First-principles data

When Li5HF4 [R-3m, no. 166] (+3% biaxial strain in the (0001) plane) is calculated with DFT-r2SCAN, the static relative permittivity is 10.9.

We ran r²SCAN+D3(BJ)-ATM on Ba2ZnF6 [P-3m1] and found that its static relative permittivity is 12.7.

When Cs3InCl6 [R-3, no. 148] is calculated with DFT-PBEsol, the static relative permittivity is 6.5.

When Zn2PtO4 [Cmmm, no. 65] is calculated with DFT-r2SCAN, the static relative permittivity is 14.0.

When ordered Cs0.5Rb0.5I0.75Br0.25 [Cm, no. 8] is calculated with DFT-r2SCAN, the static relative permittivity is 5.1.

When yttrium niobate [I4_1/amd, no. 141] is calculated with DFT-PBEsol, the static relative permittivity is 13.0.

We ran r²SCAN+D3(BJ)-ATM on Ruddlesden–Popper Sr3Ti2O7 (-1.6% biaxial strain in the (001) plane) and found that its static relative permittivity is 54.2. In the lab, unstrained Sr3Ti2O7 (Ruddlesden-Popper n=2, I4/mmm) shows a static permittivity of 57.9 (ceramic, 300 K, dielectric measurement).

When lithium oxide [Pnma, no. 62] (-0.5% uniaxial strain along [010]) is calculated with r²SCAN+D4, the static relative permittivity is 12.8. Experiment gives unstrained Li2O (Fm-3m) a static permittivity of 6 (at 7-15 GHz, before irradiation, microwave cavity perturbation).

We ran DFT-PBEsol on akimotoite (magnesium metasilicate) [R-3, no. 148] and found that its static relative permittivity is 9.7. Experimentally, MgSiO3 (enstatite, Pbca) has a static permittivity of 8.23.

When CdTlGaSe2Te2 [C2, no. 5] (on the lattice of CdInGaSe2Te2) is calculated with DFT-r2SCAN (remark: doubtful), the static relative permittivity is 13.6.

We ran DFT-PBEsol on 2H-ScCuO2 (-2% uniaxial strain along [1-100]) and found that its static relative permittivity is 13.3.

We ran DFT-r2SCAN on KAlSiO4 [I-4, no. 82] (+2.4% biaxial strain in the (110) plane) and found that its static relative permittivity is 5.9.

We ran DFT-PBEsol on Na2AcYTe4 [P2/m] and found that its static relative permittivity is 16.0.

When FrK2F3 [P-3m1] (-1.2% uniaxial strain along [0001]) is calculated with DFT-r2SCAN, the static relative permittivity is 7.1.

When LaYBi2O4Se2 [Amm2, no. 38] is calculated with DFT-PBEsol, the static relative permittivity is 45.8.

When SrSiN2 [Cmce, no. 64] is calculated with DFT-PBEsol, the static relative permittivity is 16.3.